First-principles data

otavite (cadmium carbonate)
functional: PBEsol
lowest zone-centre optic mode frequency (negative when imaginary): 89.07 cm⁻¹
orientationally averaged electronic relative permittivity ε_r,∞: 3.387
n_∞ (orientational average): 1.840
birefringence Δn (n_e − n_o): -0.256
measured: refractive index 1.851 (otavite, calcite type, at 589 nm, in the basal plane)

InI (Cmcm)
functional: GW (G0W0@PBEsol)
calculated E_gap: 1.9 eV

LiGaBr4, sheet
functional: HSE06
electron affinity χ: 4.6 eV

LuScSi2O7 (C2)
functional: r2SCAN
hole effective mass m_h* harmonically averaged over directions: 2.801 m_0

TiNbSi4 (P2_1/m), on the lattice of TiVSi4
functional: PBEsol
mean density of states in a window of roughly ±0.4 eV centred on E_F: 0.381 states/eV per atom

WFe2B4 (Immm)
functional: PBEsol
heat of formation: -0.4 eV per atom

iron (Fm-3m)
functional: r2SCAN+rVV10
remark: doubtful
mean density of states in a window of roughly ±0.2 eV centred on E_F: 1.576 states/eV per atom
Fermi-surface average of v_F: 3.819 10⁵ m/s
VRH shear modulus G: 188.3 GPa
isotropic Young's modulus in the Voigt–Reuss–Hill (VRH) scheme: 473.1 GPa
c11: 466.5 GPa
c12: 251.2 GPa
measured: Fe (Im-3m): Young's modulus 212 GPa (polycrystal, 293 K, flexural resonance); Fe (α bcc, Im-3m): shear modulus 82 GPa

TaNbN2 (P-6m2), -1.2% biaxial strain in the (0001) plane
functional: r2SCAN
mean density of states in a window of roughly ±0.2 eV centred on E_F: 0.044 states/eV per atom

Sr2ZrNbO6 (P4/mmm)
functional: PBEsol
calculated density: 5.580 g/cc
mean distance to the closest neighbouring atom: 2.192 Å
a-axis lattice constant: 4.075 Å
unit-cell edge length c: 8.160 Å
mean distance between the niobium site and the 5 closest atoms: 2.021 Å

chalcopyrite silver gallium sulfide (I-42d)
functional: MACE-MPA-0 (machine-learned potential)
bulk modulus K: 57 GPa
measured: bulk modulus 60 GPa (give or take 8, by high-pressure x-ray diffraction)

SnPtS2Se2, sheet, +2.4% biaxial strain in its plane
functional: PBE
mean distance to the closest neighbouring atom: 2.508 Å
thickness between the outermost atoms: 2.840 Å
minimum first-shell distance around Se: 2.527 Å
longest Se–X distance (X = first-shell neighbor): 2.741 Å

W3MoO12 (P4), -1% uniaxial strain along [001]
functional: PBE0@PBE
calculated E_g^dir: 2.946 eV

MgCdCu4Si2Se8 (Pm), -1% biaxial strain in the (001) plane
functional: PBE
m_e*: 0.12 m_0

SnSSe (Cm), +0.8% biaxial strain in the (001) plane
functional: PBE+D3(BJ)
longest S–X distance (X = first-shell neighbor): 2.628 Å
(001) out-of-plane strain: -0.855 %

In2GaScTe6 (P-6m2)
functional: MACE-MPA-0 (machine-learned potential)
volume: 34 Å³/atom

Mg3CuO4 (C2/m)
functional: vdW-DF-C09
total magnetic moment per atom: 0.1 Bohr magnetons per atom

WGe2 (I4/mmm), +0.5% biaxial strain in the (100) plane
functional: PBE
volume: 16 Å³/atom

Ti3Ru5 (Im-3m)
functional: SevenNet-l3i5 (machine-learned potential)
heat of formation: -0.5 eV per atom

sulfur (P3_221)
functional: PET-MAD-S 1.6+D3(BJ) (machine-learned potential)
volume: 25 Å³/atom
measured: S (Fddd): volume 25.76 Å³/atom (298 K, diffraction)

PbMgS2 (I4/mcm)
functional: r2SCAN
hole effective mass m_h* harmonically averaged over directions: 0.329 m_0

KLaTi2O6 (I-42m), +1.6% biaxial strain in the (001) plane
functional: r2SCAN+rVV10
calculated E_g^dir: 2.159 eV

HfMoN2 (P-3m1), P-3m1 order with 25% unlike pairs
functional: PET-OMat-S (machine-learned potential)
volume: 11 Å³/atom

Hf2FeIr5B2 (P4/mbm)
functional: PBE
total magnetic moment per atom: 0.4 Bohr magnetons per atom

SnSi3 (P3m1), +0.8% biaxial strain in the (0001) plane
functional: revPBE
calculated E_gap: 0.0 eV